DFT results

Rh₇Ta (Fm-3m, cubic) by SCAN => density of states within about 0.2 eV of the Fermi level 0.894 states/eV per atom
ZnCdMg₂Te₄ (P-4m2, tetragonal), +2% (110) biaxial strain by LDA+U (remark: without LO-TO splitting) => highest zone-center phonon frequency 292 cm⁻¹
TiSeTe (P-3m1, trigonal) by optB88-vdW => computed band gap 0.00 eV
TaPb₂ScO₆ (Amm2, orthorhombic) by PET-OMAD-S (machine-learned potential) => volume 13.6 Å³ per atom
CdZnSe2 (R3m), +2% biaxial strain in the (0001) plane by DD-RSH-CAM => computed band gap 1.95 eV [experiment: unstrained CdZnSe2 (alloy, F-43m): band gap = 2.1 eV (experimental value quoted from Adachi's 2009 compilation)]
Sr₂SeI₂ (P-3m1, trigonal) by LDA => elastic constant C13 13.13 GPa, elastic constant C33 28.10 GPa, elastic constant C44 7.94 GPa, Poisson's ratio (Hill average) 0.286
Li3POSe3 (Cm) by HSE06 => mean distance from the O site to its first shell of neighbours 1.567 Å
Al₃Ga₂As₅ (Cm, monoclinic), -2.4% uniaxial deformation along [100] by LDA => volume 22.1 Å³ per atom
NiAlSn (F-43m) by PET-OMat-S (machine-learned potential) => shear modulus (Hill average) 37.91 GPa, Young's modulus (Hill average) 101.2 GPa, elastic constant C11 154.8 GPa, elastic constant C12 75.90 GPa, elastic constant C44 36.91 GPa, Poisson's ratio (Hill average) 0.335
IrRb₄O₄ (C2/m, monoclinic) by r2SCAN (remark: without LO-TO splitting) => highest zone-center phonon frequency 704 cm⁻¹
D022 VAl3 (I4/mmm), -0.5% biaxial strain in the (110) plane by LDA => volume 13.7 Å³ per atom
PtErSb (F-43m, cubic) by LDA => net magnetic moment 0.94 μB per atom
Al₅Cu (P-3m1, trigonal) by HSE12s => computed band gap 0.00 eV
Fe₆Mo₂CrSi₃ (Immm, orthorhombic) by MACE-MPA-0 (machine-learned potential) => bulk modulus 255 GPa
In₃HfN₄ (Pm-3m, cubic), +1.6% (110) biaxial strain by MACE-MPA-0 (machine-learned potential) => energy relative to the unstrained cell 5.416 meV/atom, mean in-plane stress, positive in tension 4.122 GPa
Pt₅Pd (C2/m, monoclinic) by HSE06 => formation energy -0.02 eV per atom
HgYCsF₆ (P312, trigonal), -1% uniaxial deformation along [0001] by PET-MAD-S 1.6 (machine-learned potential) => volume 22.3 Å³ per atom
triberyllium dinitride (P6₃/mmc, hexagonal) by PET-OMat-S (machine-learned potential) => volume 6.9 Å³ per atom [experiment: Be3N2 (Ia-3): volume = 6.75 Å³/atom (diffraction)]
SICl (P1), on the lattice of SeICl by rVV10 => lowest optical phonon at the zone centre (negative if imaginary) 29.18 cm⁻¹
CaFr₂Te₂ (Ibam, orthorhombic) by r2SCAN => volume 52.4 Å³ per atom
BeRbCl₃ (Cmc2₁, orthorhombic), +2.4% uniaxial deformation along [001] by HSE06 => computed band gap 6.69 eV
MoSn₂SiO₆ (R3, rhombohedral) by r2SCAN+rVV10 => net magnetic moment 0.20 μB per atom
RuTiAs (P-62m, hexagonal) by LDA (remark: doubtful: it includes the strain energy of another functional's geometry) => formation energy -0.72 eV per atom
AlCu₂Ir (I4/mmm, tetragonal) by PBEsol (remark: without LO-TO splitting) => highest zone-center phonon frequency 296 cm⁻¹
2H-niobium(IV) sulfide, +2.4% (0001) biaxial strain by r2SCAN+D3(BJ) => strain normal to the (0001) plane -1.211 %
Mo3C2 (C2/m) by r2SCAN => density of states within about 0.2 eV of the Fermi level 0.526 states/eV per atom
ZnNaRbS₂ (C2/c, monoclinic), shear strain of +3.6% between the [010] and [100] directions by PBEsol => static dielectric constant 10.4
Y₄Se₃SCl₄ (Fmm2, orthorhombic) by r2SCAN (remark: doubtful) => hole mass (harmonic mean over directions) 0.794 m_e
ScRhPt2 (P4/mmm), +2% uniaxial strain along [100] by r2SCAN => lowest optical phonon at the zone centre (negative if imaginary) 116.3 cm⁻¹
ZrMo2N3 (P4/nmm) by HSE06 => volume 10.5 Å³ per atom
TiNb₂Mg₂ (I4/mmm, tetragonal) by r2SCAN => lowest optical phonon at the zone centre (negative if imaginary) 68.91 cm⁻¹
In2IClBr4 (P1) by optB88-vdW => computed band gap 2.10 eV